B2NP in P3m1 | DFT-PBEsol | bulk modulus: 223 GPa
caesium lead iodide in No. 221, on the lattice of CsPbBr3 | DFT (LDA) | bulk modulus: 46 GPa [measured: unstrained CsPbI3 (Pnma): bulk modulus 14 GPa (powder, synchrotron XRD in a diamond anvil cell)]
fcc titanium | DFT-PBE | bulk modulus: 107 GPa [measured: Ti (P63/mmc): bulk modulus 108 GPa (polycrystal, annealed, commercial purity)]
Sr2AuGaO4 in No. 123 | SevenNet-0 (machine-learned potential) | bulk modulus: 100 GPa
SnSi3C4 in P-43m | PET-OMat-S (machine-learned potential) | bulk modulus: 180 GPa
rock-salt ZrN in Fm-3m | DFT (r2SCAN) | bulk modulus: 264 GPa [measured: bulk modulus 249 GPa (cubic rocksalt)]
zinc-blende cadmium monoxide | DFT-PBEsol | bulk modulus: 105 GPa [measured: CdO (Fm-3m): bulk modulus 147 GPa (powder, high-pressure X-ray diffraction)]
RhHgPb4 in I422 | PET-OMAD-S (machine-learned potential) | bulk modulus: 67 GPa
PbGeC2 in No. 156 | DFT-PBEsol | bulk modulus: 130 GPa
NbAu in No. 129 | MACE-MPA-0 (machine-learned potential) | bulk modulus: 140 GPa
CdZnSe2 in No. 26 | PET-MAD-S 1.6 (machine-learned potential) | bulk modulus: 54 GPa
ZrSiN2O in No. 9 | SevenNet-0+D3(BJ) (machine-learned potential) | bulk modulus: 116 GPa